Computed values

beta-dimolybdenum nitride; HSEsol; formation energy -0.3 eV per atom [measured: formation enthalpy -81.89 kJ/mol (powder, 298 K, combustion calorimetry)]
EuPd2Si2 (#139); revPBE+D3; formation energy -0.9 eV per atom
NiO (Fm-3m); HSEsol; bulk modulus 232 GPa [measured: bulk modulus 205 GPa]
double perovskite Ca2InNbO6; HSEsol (remark: of the electrons alone, at long wavelengths); refractive index 2.03; birefringence 0.0220
ZrGeTe4 (#36); r²SCAN+rVV10; formation energy -0.6 eV per atom
tetragonal bismuth oxyiodide; B3LYP (remark: it relaxed far from the starting structure); formation energy -0.9 eV per atom
Li3NiCoMnO6 (C2); RPBE (remark: the highest polar mode's); TO phonon at Γ 551 cm⁻¹
monoclinic germanium phosphide (#12); rVV10; lattice constant a 15.498 Å; lattice constant b 3.715 Å; lattice constant c 9.369 Å; cell angle β 101.18 degrees [measured: a = 15.14, b = 3.638, c = 9.19 Å (on the paper's own axes)]
zincblende zinc selenide; r²SCAN0; elastic constant C33 93.0 GPa; elastic constant C44 42.4 GPa; elastic constant C66 42.4 GPa [measured: C44 44.1 GPa (cubic ZnS structure)]
EuZn2P2 (#164); rVV10; longitudinal speed of sound 4.56 km/s; transverse speed of sound 2.61 km/s; Debye temperature 316 K
PdIn (Pm-3m); vdW-DF2; volume 20 Å³ per atom
Tl2CeP2S7 (#14); vdW-DF3-opt2; lattice constant a 9.110 Å; lattice constant b 6.702 Å; lattice constant c 20.464 Å; cell angle β 107.68 degrees
Na3Li(SO4)2·6H2O (#161); revPBE+D3; theoretical band gap 5.5 eV
lanthanum tritelluride (#63); LDA; formation energy -1.1 eV per atom
lithium gallate (#33); RPBE; bulk modulus 78 GPa
Bi2Ge3O9 (#176); vdW-DF2; bulk modulus 45 GPa
alpha-PbAlO(BO3); r²SCAN0; elastic constant C33 157 GPa; elastic constant C44 98.4 GPa; elastic constant C66 67.3 GPa
orthorhombic holmium orthoferrite; PBE+U; lattice constant a 5.635 Å; lattice constant b 7.692 Å; lattice constant c 5.297 Å [measured: a = 5.591, b = 7.602, c = 5.278 Å (orthorhombic perovskite, 300 K, Pnma setting, powder X-ray diffraction, on the paper's own axes)]
tetragonal BiOCl (P4/nmm); PET-MAD, harmonic, on a structure that the potential relaxed and DFT didn't (remark: without LO-TO splitting); highest zone-center phonon frequency 469 cm⁻¹
pyrite-type manganese ditelluride; r²SCANh; lattice constant a 6.987 Å [measured: a = 6.95 Å (C2 (pyrite type), diffraction)]
beta-potassium hexafluoroaluminate (#87); rVV10; formation energy -3.3 eV per atom [measured: K3AlF6 (I41/a): formation enthalpy -3358.1 kJ/mol]
filled skutterudite EuRu4Sb12; RPBE; net magnetic moment 0.4 μB per atom [measured: saturation moment per atom 0.365 μB (filled skutterudite, polycrystal, 2.1 K, saturated above 1 T)]
Rb2AgVS4 (#70); LDA; formation energy -1.0 eV per atom
sodium borohydride (#137); RPBE; theoretical band gap 6.5 eV
Heusler Ni2TiIn; rev-vdW-DF2; formation energy -0.4 eV per atom [measured: formation enthalpy -114 kJ/mol, or -0.295 eV per atom (by high-temperature direct reaction calorimetry)]
chromium(II) fluoride (#14); PBE0; theoretical band gap 4.8 eV
cubic perovskite europium titanate; HSE06; bulk modulus 196 GPa [measured: bulk modulus 180.9 GPa (cubic perovskite, powder, 300 K, high-pressure x-ray diffraction)]
chalcopyrite cadmium silicon arsenide (#122), structure from r2SCAN with the rVV10 vdW correction; r2SCAN; electronic permittivity 11.3 [measured: electronic permittivity 11.6 (in the basal plane)]
CaFe4Sb12 (#204); rVV10; spin moment of Fe 0.62 μB
rock-salt CaSe (Fm-3m); r2SCAN; volume 26 Å³ per atom
pyrite-type ruthenium disulfide; revPBE+D3; lattice constant a 5.570 Å [measured: a = 5.609 Å (pyrite)]
C15 HoRh2; rev-vdW-DF2; volume 17 Å³ per atom [measured: volume 17.06 Å³/atom (diffraction)]